Q: What does PBE+D3 give for In4P2AsSb (Cm)?
A: The V/N is 29.4 Å³ per atom.

Q: What does r²SCAN give for Pb3ZrTi2O9 (Pmm2) (-1% isotropic strain within the (001) plane)?
A: The unit-cell parameter a is 3.940 Å, the lattice constant b is 11.71 Å, the lattice constant c is 4.419 Å, the D_calc is 7.757 g cm⁻³, the mean nearest-neighbour distance is 2.018 Å and the shortest Ti nearest-neighbour distance is 1.758 Å.

Q: What does PET-OMAD-S (machine-learned potential) give for GeC (Cm) (uniaxially strained by -1.2% along [010])?
A: The V/N is 12.2 Å³ per atom.

Experimentally, Nb3Ir (Pm-3n) has a volume of 16.92 Å³/atom (diffraction).
Task: estimate the GGA-PBEsol result for A15 Nb3Ir.
Answer: V/N 16.7 Å³ per atom

Q: What does PET-OMAD-S (machine-learned potential) give for Hf2Zr2N3 (R3m) (-1.5% isotropic strain within the (10-10) plane)?
A: The strain energy is 7.111 meV atom⁻¹ and the mean in-plane stress (negative in compression) is -5.999 GPa.

Q: What does GGA-PBE give for AgIr3Ni2 (P3m1)?
A: The V/N is 14.0 Å³ per atom.

Task: estimate the PET-MAD-S 1.6 (machine-learned potential) result for B2 RuAl (Pm-3m) (+0.8% uniaxial strain along [001]).
Answer: strain energy 0.597 meV atom⁻¹ and uniaxial normal stress (compression negative) 1.778 GPa

Task: estimate the PET-OMat-S (machine-learned potential) result for Sn3N4 (P31c) (remark: without LO-TO splitting).
Answer: maximum zone-center phonon frequency (no LO-TO splitting) 743 cm^-1